r²SCAN predicts that lithium replacing copper (LiCu) (next to 1 Au, 1 Cu and 6 Sn) in Au1 Cu1 Sn2 (space group R-3, no. 148) (substituted fraction x = 1/6) has an a of 7.379 angstrom, a lattice parameter c of 15.99 angstrom, an average of the 8 shortest interatomic distances from the doping site of 2.757 angstrom and a volumetric strain based on volume per atom of 0.703 %.

r²SCAN gives Ag5Sn (space group Cmmm) an a of 4.265 angstrom, a length of lattice vector b of 12.19 angstrom, a lattice parameter c of 4.227 angstrom, a mass density of 9.947 g cm⁻³, an average nearest-neighbor distance ⟨d_NN⟩ of 2.908 angstrom and a separation of the closest pair of atoms of 2.884 angstrom.

r²SCAN predicts that bromine replacing oxygen (BrO) in Fe2 O3 (space group R-3c, no. 167) (substituted fraction x = 1/24) has an a of 5.037 angstrom, a lattice parameter c of 13.72 angstrom, an average of the 4 shortest interatomic distances from the doping site of 2.287 angstrom and a volumetric strain based on volume per atom of 16.07 %.

r²SCAN gives Ba1 Hf1 O6 Ti2 (space group Pmn21, no. 31) an a of 7.940 angstrom, a length of lattice vector b of 5.648 angstrom and a lattice parameter c of 5.476 angstrom.

HSE gives Ba1 N2 Si1 (space group I-42d, no. 122) an a of 5.509 angstrom, a lattice parameter c of 7.539 angstrom, a mass density of 5.616 g cm⁻³, an average nearest-neighbor distance ⟨d_NN⟩ of 2.008 angstrom and an average distance from Si to its 4 nearest neighbors of 1.743 angstrom.

r²SCAN gives zinc replacing copper (ZnCu) in B1 Cu1 Hg2 Se4 (space group I-4, no. 82) (substituted fraction x = 1/5) an a of 5.872 angstrom, a lattice parameter c of 10.53 angstrom, an average of the 4 shortest interatomic distances from the doping site of 2.463 angstrom and a volumetric strain based on volume per atom of 1.074 %.

r²SCAN gives aluminum replacing germanium (AlGe) in Co1 Ge1 Ti1 (space group Pnma, no. 62) (substituted fraction x = 1/8) an a of 6.187 angstrom, a length of lattice vector b of 3.808 angstrom, a lattice parameter c of 6.940 angstrom, an average of the 9 shortest interatomic distances from the doping site of 2.544 angstrom and a volumetric strain based on volume per atom of 0.376 %.

GGA-PBEsol predicts that Co1 O6 Sr2 V1 (space group Fm-3m, no. 225) has an a of 7.538 angstrom, a mass density of 5.911 g cm⁻³, an average nearest-neighbor distance ⟨d_NN⟩ of 2.037 angstrom and an average distance from Sr to its 12 nearest neighbors of 2.665 angstrom.

HSE gives I1 N1 Zn2 (space group Pnma, no. 62) an a of 6.376 angstrom, a length of lattice vector b of 6.265 angstrom and a lattice parameter c of 8.033 angstrom. When I1 N1 Zn2 (Pnma) is measured, a = 6.359 Å (X-ray diffraction, on the paper's own axes).

GGA-PBEsol predicts that Al substituting for Pt (site 1 of 5) in NbMnPt14 (space group P4/mmm) (1 in 28) has an a of 5.527 angstrom, a lattice parameter c of 7.831 angstrom, an average of the 12 shortest interatomic distances from the doping site of 2.760 angstrom and a volumetric strain based on volume per atom of -0.263 %.

rVV10 predicts that P substituting for O (1-fold site) in AgCrO3F (space group C2/m) (1 in 12) has an a of 9.843 angstrom, a length of lattice vector b of 7.528 angstrom, a lattice parameter c of 4.941 angstrom, an avg. dopant–NN distance of 2.184 angstrom and a volumetric strain based on volume per atom of 4.287 %.

r²SCAN gives aluminum replacing boron (AlB) in B4 Ba1 Pt4 (space group I4/m, no. 87) (substituted fraction x = 1/12) an a of 8.531 angstrom, a lattice parameter c of 3.627 angstrom, an average of the 6 shortest interatomic distances from the doping site of 2.367 angstrom and a volumetric strain based on volume per atom of 3.408 %.